Task: estimate the HSE06@PBE result for Ca4BiI5 (I4/mmm).
Answer: calculated minimum direct band gap 2.554 eV

Task: estimate the HSE06@PBE result for tin monocarbide (No. 186) (+4.5% shear strain between [1-100] and [11-20]).
Answer: calculated minimum direct band gap 1.437 eV

Task: estimate the SCAN result for ordered Sc$_{0.5}$Ga$_{0.5}$N (No. 115).
Answer: calculated minimum direct band gap 2.979 eV

Task: estimate the hybrid DFT (HSE06) result for TiSnPb$_{2}$O$_{6}$ (No. 25) (on the lattice of Ba2SnTiO6).
Answer: calculated minimum direct band gap 3.060 eV

Task: estimate the GW (G0W0@PBE) result for CuLiIBr (No. 156).
Answer: calculated minimum direct band gap 2.834 eV

Q: What does PBE+D3 give for wurtzite zinc monosulfide?
A: The calculated minimum direct band gap is 2.061 eV.
Experimentally, ZnS (P63mc) has a band gap of 3.91 eV (2H, 2 K, gap at Gamma).

Task: estimate the GW (G0W0@PBE) result for BiSbS2I2 (Pmn21).
Answer: calculated minimum direct band gap 2.279 eV

Task: estimate the GW (G0W0@PBE) result for cubic zirconium(IV) oxide.
Answer: calculated minimum direct band gap 5.085 eV
When ZrO2 (monoclinic, P21/c) is measured, the smallest direct gap is 5.3 eV (electron energy loss spectroscopy).

Q: What does DFT (r2SCAN) give for a 2D sheet of In$_{6}$Se$_{5}$S (-2% uniaxial strain along a shortest lattice vector)?
A: The calculated minimum direct band gap is 2.178 eV.

Task: estimate the DFT (r2SCAN) result for ordered Mg$_{0.5}$Cd$_{0.5}$GaAlO$_{4}$ (No. 44).
Answer: calculated minimum direct band gap 3.494 eV

Q: What does DFT (r2SCAN) give for cubic calcium zirconium trioxide?
A: The calculated minimum direct band gap is 4.218 eV.

Task: estimate the B3LYP result for B$_{2}$NP (No. 160) (-2% biaxial strain in the (0001) plane).
Answer: calculated minimum direct band gap 2.925 eV

Task: estimate the TPSS result for periclase (magnesium monoxide) (at 6 GPa).
Answer: calculated minimum direct band gap 5.481 eV
As measured, MgO (Fm-3m) at ambient pressure has a band gap of 7.6 eV.

Task: estimate the DFT-PBE result for ScGaBN$_{3}$ (No. 156) (on the lattice of GaAlBN3).
Answer: calculated minimum direct band gap 2.549 eV

Task: estimate the DFT (r2SCAN) result for W2S3Te (P3m1).
Answer: calculated minimum direct band gap 1.157 eV

Task: estimate the HSE06@PBE result for AlGa$_{5}$N$_{6}$ (No. 156) (-1.2% biaxial strain in the (0001) plane).
Answer: calculated minimum direct band gap 3.542 eV

Task: estimate the HSE06@PBE result for lithium ditungstate (No. 2) (+2% biaxial strain in the (001) plane).
Answer: calculated minimum direct band gap 5.411 eV
When unstrained Li2W2O7 (P-1) is measured, the band gap is 4.03 eV (powder, UV-Vis diffuse reflectance).

Q: What does HSE06@PBE give for alpha-trilithium antimonide (at 4.5 GPa)?
A: The calculated minimum direct band gap is 2.505 eV.
Measurements on Li3Sb (Fm-3m) find a smallest direct gap of 3.1 eV (film, optical).

Task: estimate the r2SCAN0 result for AlNbO4 (P-4m2).
Answer: calculated minimum direct band gap 4.758 eV

Task: estimate the hybrid DFT (HSE06) result for InMn$_{2}$NaTe$_{4}$ (No. 121).
Answer: calculated minimum direct band gap 2.600 eV and maximum spin magnetic moment on a single atom 4.448 μ_B

Task: estimate the HSE06@PBE result for a sheet of BaSn3O4 (on the lattice of PbSn3O4).
Answer: calculated minimum direct band gap 2.493 eV

Task: estimate the DFT-PBE result for a 2D sheet of ordered CdS$_{0.5}$Se$_{0.5}$.
Answer: calculated minimum direct band gap 1.821 eV

Task: estimate the rev-vdW-DF2 result for ordered Mg$_{0.5}$Cd$_{0.5}$SnO$_{2}$ (No. 99).
Answer: calculated minimum direct band gap 0.703 eV

Q: What does PBE0@PBE give for CdNa$_{2}$Se$_{2}$O$_{6}$ (No. 166)?
A: The calculated minimum direct band gap is 6.191 eV.

Q: What does DFT (r2SCAN) give for Ga$_{3}$AsSb$_{2}$ (No. 119)?
A: The calculated minimum direct band gap is 0.371 eV.

Q: What does AM05 give for AlY$_{2}$N$_{3}$ (No. 71)?
A: The calculated minimum direct band gap is 1.078 eV.

Task: estimate the DFT-PBE result for lanthanum oxytelluride (No. 139) (-2% biaxial strain in the (001) plane).
Answer: calculated minimum direct band gap 2.055 eV

Task: estimate the hybrid DFT (HSE06) result for TeMoO6 (P4mm) (on the lattice of WMoO6).
Answer: calculated minimum direct band gap 2.050 eV

Task: estimate the DFT (LDA) result for ordered BaHf$_{0.5}$Zr$_{0.5}$O$_{3}$ (No. 225).
Answer: calculated minimum direct band gap 3.253 eV

Q: What does rev-vdW-DF2 give for Cr$_{3}$WO$_{12}$ (No. 6)?
A: The calculated minimum direct band gap is 1.270 eV.

Q: What does DFT-PBEsol give for gahnite (zinc aluminate) (+0.75% uniaxial strain along [111])?
A: The calculated minimum direct band gap is 3.870 eV.

Q: What does HSE06@PBE give for Cd$_{6}$SSe$_{2}$Te$_{3}$ (No. 8) (-2.25% biaxial strain in the (001) plane, other dimensions held)?
A: The calculated minimum direct band gap is 1.012 eV.